Crystal  Space group  System  Functional  Remark  Result  expt.
HfSiO4 (010) surface  Cmmm, No. 65  film thickness 13.1 Å  rSCAN  -  ionization energy 7.57 eV  -
HgCu2SiSe4  I-4, No. 82  point defect Ga(Si), 1/4 substitution  PBE  -  energy of substitution -0.45 eV  -
1T-SnSSe  -  two-dimensional structure, number of layers: 4  PBE+D3  doubtful  ionization energy 6.34 eV  -
TlCu2Te2 (101) surface  I4/mmm, No. 139  film thickness 11.7 Å  PBE  -  surface formation energy 0.19 J m⁻²  -
fluorite-type PbF2 (111) surface  -  film thickness 17.0 Å  PBEsol  -  electron affinity (EA) 2.46 eV  -
ordered Cd0.8Zn0.2S  Cm, No. 8  -  Stillinger-Weber (force field)  -  volume 23.7 Å3/atom  -
InTe  Fm-3m  -  PBE  -  volume 31.0 Å3/atom  volume = 29.22 Å³/atom (diffraction)
Ge2BiSbS5  R3m, No. 160  -  rev-vdW-DF2  -  calculated energy of the lowest unoccupied state relative to the highest occupied state 0.000 eV  -